DFT results

NaAlH4 in P21/c by r2SCANh -> formation energy -0.19 eV per atom; vs experiment: NaAlH4 (I41/a): formation enthalpy = -27 kcal/mol, or -0.195 eV/atom (298 K)
V2Nb3Te4 in Cm by r2SCAN -> shear modulus 29 GPa, Young's modulus 73 GPa
Al8Fe2Mn2Y in Fmmm by r2SCAN -> shear modulus 86 GPa, Young's modulus 207 GPa
BaU2O6 in P4/mmm by r2SCAN+U -> calculated least direct gap 2.46 eV
Te3SeO12 in R-3 by r2SCAN+rVV10 -> bulk modulus 128 GPa
rutile GeO2 in P42/mnm by AFQMC on the volume (with the RPA's size correction and r2SCAN's curve) -> volume by AFQMC 9.30 Å³ per atom, bulk modulus by AFQMC 253 GPa; vs experiment: volume = 9.23 Å³/atom (diffraction), bulk modulus = 265 GPa (rutile)
FeCrGe in Pnma by r2SCAN -> formation energy 0.01 eV per atom
BaPbCr2O5 in P-1 by r2SCAN+U -> largest atomic moment 2.42 μB, magnetisation 0.00 T, lead of parallel spins over the best other order -22 meV per magnetic atom